Computed values

[DFT (PBE)] trigonal Te (P3121): unit-cell parameter a = 4.516 angstrom, length of lattice vector c = 5.954 angstrom, density = 6.044 g/cm^3, average nearest-neighbor distance ⟨dNN⟩ = 2.891 angstrom; vs measured: a = 4.45, c = 5.9 Å (hexagonal), density = 6.24 g/cm³ (hexagonal-rhombohedral, metallic)
[DFT (PBEsol)] O3 Pd1 Se1, 2D sheet: unit-cell parameter a = 3.902 angstrom, cell length b = 6.446 angstrom, average nearest-neighbor distance ⟨dNN⟩ = 1.785 angstrom, geometric thickness (center to center of the outermost atoms) = 3.951 angstrom
[DFT (r2SCAN)] beta-pyrochlore CsOs₂O₆: unit-cell parameter a = 10.19 angstrom, density = 7.649 g/cm^3, average nearest-neighbor distance ⟨dNN⟩ = 2.055 angstrom; vs measured: a = 10.149 Å (β-pyrochlore)
[DFT (PBEsol)] orthorhombic Re7 W1 (No. 47): unit-cell parameter a = 2.754 angstrom, cell length b = 5.509 angstrom, length of lattice vector c = 7.791 angstrom, density = 20.90 g/cm^3, average nearest-neighbor distance ⟨dNN⟩ = 2.730 angstrom, shortest bond length from W to its first coordination sphere = 2.754 angstrom
[DFT (PBEsol)] rhombohedral Mo3 Ta3 W1 (No. 160), -0.75% biaxial strain in the (0001) plane: unit-cell parameter a = 4.467 angstrom, length of lattice vector c = 19.62 angstrom, density = 14.91 g/cm^3, average nearest-neighbor distance ⟨dNN⟩ = 2.720 angstrom, shortest bond length from Mo to its first coordination sphere = 2.705 angstrom, maximum distance from Mo to its first-shell neighbors = 2.789 angstrom
[DFT (PBEsol)] rutile-type NiF₂: unit-cell parameter a = 4.637 angstrom, length of lattice vector c = 3.043 angstrom, density = 4.908 g/cm^3, average nearest-neighbor distance ⟨dNN⟩ = 1.985 angstrom, shortest bond length from Ni to its first coordination sphere = 1.985 angstrom, maximum distance from Ni to its first-shell neighbors = 1.998 angstrom; vs measured: a = 4.65, c = 3.08 Å (rutile), density = 4.7 g/cm³ (298 K)
[DFT (PBE)] orthorhombic Co1 Ni3 Pd2 (No. 38), -3.6% biaxial strain in the (001) plane: unit-cell parameter a = 3.617 angstrom, cell length b = 3.613 angstrom, length of lattice vector c = 11.17 angstrom, density = 10.19 g/cm^3, average nearest-neighbor distance ⟨dNN⟩ = 2.487 angstrom, shortest bond length from Pd to its first coordination sphere = 2.556 angstrom
[DFT (PBE)] LaTiFe4Si4 (C2/m): unit-cell parameter a = 10.22 angstrom, cell length b = 3.931 angstrom, length of lattice vector c = 7.831 angstrom, density = 5.939 g/cm^3, average nearest-neighbor distance ⟨dNN⟩ = 2.376 angstrom, angle β between the conventional lattice vectors a and c = 111.8 deg
[DFT (PBE)] rhombohedral Si2 Ta1 Ti1 (No. 166): unit-cell parameter a = 3.608 angstrom, length of lattice vector c = 17.84 angstrom, density = 7.061 g/cm^3, average nearest-neighbor distance ⟨dNN⟩ = 2.550 angstrom
[PBE+U] orthorhombic Co2 Cs1 F7 (No. 65): unit-cell parameter a = 6.443 angstrom, cell length b = 13.63 angstrom, length of lattice vector c = 3.931 angstrom
[DFT (PBEsol)] trigonal Ni1 Se1 Te1 (No. 156): unit-cell parameter a = 3.695 angstrom, length of lattice vector c = 4.905 angstrom, density = 7.593 g/cm^3, average nearest-neighbor distance ⟨dNN⟩ = 2.457 angstrom, shortest bond length from Se to its first coordination sphere = 2.421 angstrom, maximum distance from Se to its first-shell neighbors = 2.421 angstrom; vs measured: Ni1 Se1 Te1 (kitkaite, P-3m1): density = 7.19 g/cm³ (calculated from cell)
[rev-vdW-DF2] tetragonal Cu1 O2 Sn1 (No. 129): unit-cell parameter a = 3.827 angstrom, length of lattice vector c = 8.006 angstrom, density = 6.067 g/cm^3, average nearest-neighbor distance ⟨dNN⟩ = 2.025 angstrom
[DFT (r2SCAN)] tetragonal N1 Zr2 (No. 136), +3.6% uniaxial strain along [001]: unit-cell parameter a = 5.372 angstrom, length of lattice vector c = 3.423 angstrom, density = 6.606 g/cm^3, average nearest-neighbor distance ⟨dNN⟩ = 2.246 angstrom, shortest bond length from N to its first coordination sphere = 2.246 angstrom, maximum distance from N to its first-shell neighbors = 2.311 angstrom
[PBE+D3(BJ)] rhombohedral Sb2 Se2 Te1 (No. 160): unit-cell parameter a = 4.107 angstrom, length of lattice vector c = 28.60 angstrom, density = 6.308 g/cm^3, average nearest-neighbor distance ⟨dNN⟩ = 2.909 angstrom, shortest bond length from Te to its first coordination sphere = 2.965 angstrom, maximum distance from Te to its first-shell neighbors = 2.965 angstrom; vs measured: a = 4.112, c = 29.495 Å (diffraction)
[rev-vdW-DF2] orthorhombic ordered W₀.₂₅Mo₀.₇₅Se₂ (No. 25), -3.6% biaxial strain in the (010) plane: unit-cell parameter a = 3.183 angstrom, cell length b = 13.31 angstrom, length of lattice vector c = 5.515 angstrom, density = 7.839 g/cm^3, average nearest-neighbor distance ⟨dNN⟩ = 2.517 angstrom, shortest bond length from Mo to its first coordination sphere = 2.516 angstrom
[DFT (PBE)] PdNiSi2 (P21/m): unit-cell parameter a = 5.419 angstrom, cell length b = 3.403 angstrom, length of lattice vector c = 5.939 angstrom, density = 6.711 g/cm^3, average nearest-neighbor distance ⟨dNN⟩ = 2.352 angstrom, angle β between the conventional lattice vectors a and c = 90.47 deg
[DFT (r2SCAN)] cubic Ca1 K1 O6 Ta1 Zr1 (No. 216), at 6 GPa: unit-cell parameter a = 8.037 angstrom, density = 5.723 g/cm^3, average nearest-neighbor distance ⟨dNN⟩ = 2.149 angstrom, shortest bond length from Ca to its first coordination sphere = 2.842 angstrom, maximum distance from Ca to its first-shell neighbors = 2.842 angstrom, volumetric strain = -2.990 %
[DFT (PBEsol)] B2 YZn, -1% biaxial strain in the (111) plane: unit-cell parameter a = 3.503 angstrom, density = 5.960 g/cm^3, average nearest-neighbor distance ⟨dNN⟩ = 3.023 angstrom, shortest bond length from Zn to its first coordination sphere = 3.023 angstrom, maximum distance from Zn to its first-shell neighbors = 3.066 angstrom, perpendicular strain ε⊥ along the (111) normal = 0.585 %; vs measured: unstrained YZn (Pm-3m): a = 3.577 Å
[DFT (PBEsol)] rhombohedral Al10 Cu1 Ta1 (No. 148), -2% uniaxial strain along [0001]: unit-cell parameter a = 5.015 angstrom, length of lattice vector c = 25.81 angstrom, density = 4.556 g/cm^3, average nearest-neighbor distance ⟨dNN⟩ = 2.689 angstrom, shortest bond length from Ta to its first coordination sphere = 2.740 angstrom, maximum distance from Ta to its first-shell neighbors = 2.896 angstrom
[DFT (r2SCAN)] monoclinic K1 La1 S4 Si1 (No. 11), -1% uniaxial strain along [100]: unit-cell parameter a = 6.546 angstrom, cell length b = 6.632 angstrom, length of lattice vector c = 8.744 angstrom, density = 3.062 g/cm^3, average nearest-neighbor distance ⟨dNN⟩ = 2.388 angstrom, shortest bond length from La to its first coordination sphere = 2.886 angstrom; vs measured: unstrained K1 La1 S4 Si1 (monoclinic): density = 3.127 g/cm³ (single crystal, from X-ray cell)
[PBE+U] orthorhombic O4 V1 Zr1 (No. 52): unit-cell parameter a = 5.065 angstrom, cell length b = 9.821 angstrom, length of lattice vector c = 5.180 angstrom
[DFT (r2SCAN)] La2CH2 (I-4m2), at 6 GPa: unit-cell parameter a = 3.940 angstrom, length of lattice vector c = 14.27 angstrom, density = 4.376 g/cm^3, average nearest-neighbor distance ⟨dNN⟩ = 2.308 angstrom, shortest bond length from H to its first coordination sphere = 2.278 angstrom, maximum distance from H to its first-shell neighbors = 2.354 angstrom
[DFT (PBEsol)] alpha-quartz SiO₂, +2.25% biaxial strain in the (0001) plane: unit-cell parameter a = 5.070 angstrom, length of lattice vector c = 5.436 angstrom, density = 2.473 g/cm^3, average nearest-neighbor distance ⟨dNN⟩ = 1.622 angstrom, shortest bond length from Si to its first coordination sphere = 1.622 angstrom, maximum distance from Si to its first-shell neighbors = 1.624 angstrom; vs measured: unstrained SiO2 (alpha-quartz, P3121): a = 4.913, c = 5.405 Å (powder XRD); unstrained SiO2 (α-quartz (low quartz), P3121): density = 2.65 g/cm³
[DFT (PBEsol)] hexagonal Li1 N1 Ru1 (No. 186), +1.6% biaxial strain in the (0001) plane: unit-cell parameter a = 3.212 angstrom, length of lattice vector c = 8.437 angstrom, density = 5.374 g/cm^3, average nearest-neighbor distance ⟨dNN⟩ = 2.076 angstrom, shortest bond length from Li to its first coordination sphere = 2.421 angstrom, maximum distance from Li to its first-shell neighbors = 2.421 angstrom